DFT results

We ran PBEsol on MoGeNi (I4mm) and found that its electronic DOS in a window of about ±0.2 eV centered on the Fermi energy is 0.719 states/eV per atom and its Fermi-surface average of vF is 2.737 10⁵ m/s. When Al3Ga3N4As2 (Amm2) (under an applied pressure of 20 GPa) is calculated with PBE, the electronic DOS in a window of about ±0.4 eV centered on the Fermi energy is 0.193 states/eV per atom. We ran rev-vdW-DF2 on HfMoS4 (C2/m) and found that its cell volume per atom is 19.6 A^3/atom. When Co2PtPd5 (P4/mmm) is calculated with LDA (VWN), the net spin moment is 0.73 μ_B/atom. When MgCd2Se3 (P3m1) (P3m1 order with 17% unlike pairs) is calculated with SevenNet-l3i5 (machine-learned potential), the cell volume per atom is 29.0 A^3/atom. We ran r2SCAN on HfTi2 (C2/m) (-1.2% uniaxial deformation along [001]) and found that its cell volume per atom is 18.9 A^3/atom. We ran GW (G0W0@PBEsol) on KLiS2 (P63/mmc) and found that its computed Eg (direct) is 3.390 eV. We ran TPSS on Al4PAs3 (Pmm2) (lattice parameters set to Ga4PAs3 values) (remark: doubtful) and found that its hole effective mass (harmonic mean over directions) is 0.311 m0. We ran PBE+D3(BJ) on AgTe (F-43m) (lattice parameters set to AgSe values) and found that its electronic DOS in a window of about ±0.2 eV centered on the Fermi energy is 0.640 states/eV per atom, its Fermi-surface average of vF is 7.320 10⁵ m/s, its elastic tensor component C11 is 102.4 GPa, its elastic tensor component C12 is 127.2 GPa and its elastic tensor component C44 is -21.11 GPa. We ran PBE on FeCoNi2 (Cm) (+2% biaxial strain in the (001) plane) and found that its electronic DOS in a window of about ±0.2 eV centered on the Fermi energy is 0.887 states/eV per atom, its Fermi-surface average of vF is 2.941 10⁵ m/s, its spin polarisation of the electronic states near the Fermi level is -65.83 % and its maximum atom-resolved spin moment is 2.730 Bohr magnetons. When WMoS2Se2 (Cm) ((100) biaxial strain, ε = -1.5%) is calculated with GFN1-xTB (tight binding) (remark: doubtful: it relaxed to a cell whose proportions differ from the given one's by over 8%), the CBM effective mass is 1.04 m0. We ran r2SCAN on 2H-WSSe and found that its computed Eg (direct) is 1.842 eV. Experimentally, WSSe (alloy, P63/mmc) has an optical gap of 1.77 eV (1 layer, micro-photoluminescence peak). When FeCo9 (Amm2) (-1% uniaxial deformation along [010]) is calculated with PBE, the distance from Fe to its farthest first-shell neighbor is 2.524 Å and the average strain perpendicular to the loading direction is 0.320 %. When RhAgCd2 (Fm-3m) (lattice parameters set to AuAgCd2 values) is calculated with SCAN, the electronic DOS in a window of about ±0.2 eV centered on the Fermi energy is 0.462 states/eV per atom and the Fermi-surface average of vF is 7.261 10⁵ m/s. When Ta2VC3 (Immm) is calculated with PBEsol, the distance from C to its farthest first-shell neighbor is 2.217 Å. We ran LDA on ZnGeN2 (R-3m) and found that its frequency of the lowest Γ-point optical mode (negative values denote imaginary frequencies) is 84.15 cm⁻¹. We ran LDA on VMoCSi (P3m1) and found that its cell volume per atom is 11.5 A^3/atom. We ran PBE+D3 on S (P3121) and found that its cell volume per atom is 27.1 A^3/atom. Experiment gives S (Fddd) a volume of 25.78 Å³/atom (diffraction). When CdZn3O4 (Amm2) ((001) biaxial strain, ε = +1.5%) is calculated with SevenNet-l3i5+D3(BJ) (machine-learned potential), the elastic strain energy is 1.171 meV atom⁻¹ and the direction-averaged in-plane stress σip (positive for tension) is 0.930 GPa. When LiAu2PbSn2 (R3m) is calculated with LDA, the formation energy is -0.19 eV per atom. We ran PBEsol on YScFe4 (F-43m) ((001) biaxial strain, ε = -0.5%) and found that its net spin moment is 0.89 μ_B/atom. We ran PBEsol on TiNbSi4 (F222) (+1.5% biaxial strain parallel to (100), zero out-of-plane strain) and found that its mean NN distance is 2.564 Å, its minimum first-shell coordination distance d_min of Nb is 2.608 Å and its distance from Nb to its farthest first-shell neighbor is 2.835 Å. We ran MACE-MPA-0 (machine-learned potential) on Cu3Au-type Ni3Pt and found that its longitudinal sound speed in the polycrystalline material is 5.164 km/s, its vt (polycrystal) is 2.713 km/s and its elastic-constant Debye temperature TD is 392.2 K. We ran PBEsol on simple cubic Sb (under an applied pressure of 8 GPa) and found that its cell volume per atom is 26.0 A^3/atom. In experiments on Sb (Pm-3m) at ambient pressure, the volume is 31.55 Å³/atom (diffraction). When LaRu2As2 (I4/mmm) is calculated with PBE, the product of resistivity and electron mean free path along the c direction is 8.731 10⁻¹⁶ Ω m². When YScInN3 (C2/m) (C2/m atomic arrangement with 71% mixed pairs) is calculated with SevenNet-0 (machine-learned potential), the cell volume per atom is 13.2 A^3/atom. When 1T-SnSe2 (P-3m1) is calculated with GW (G0W0@PBEsol), the computed Eg (direct) is 1.266 eV. Experimentally, SnSe2 (P-3m1) has a smallest direct gap of 1.62 eV (CdI2 type (C6), direct transition, optical absorption). We ran LDA on Au2ZnSnSe4 (Ama2) and found that its electronic DOS in a window of about ±0.4 eV centered on the Fermi energy is 0.384 states/eV per atom. When B4 ZnO is calculated with PBEsol (remark: without LO-TO splitting), the highest-frequency Γ mode without LO–TO splitting is 535 cm⁻¹. Experimentally, it has a highest zone-centre phonon of 551.7 cm⁻¹ (single crystal, 10 K, inelastic neutron scattering). We ran PBEsol on InScN2 (P3m1) (lattice parameters set to InGaN2 values) and found that its mean NN distance is 2.051 Å and its ⟨d⟩ from the Sc site to its 4 NNs is 2.029 Å. We ran rev-vdW-DF2 on HfSSe (C2/m) (+2.4% shear, axes [010] and [100]) (remark: without LO-TO splitting) and found that its highest-frequency Γ mode without LO–TO splitting is 306 cm⁻¹. We ran GFN1-xTB (tight binding) on SnSiGe2 (P31m) ((0001) biaxial strain, ε = +3%) and found that its cell volume per atom is 26.7 A^3/atom.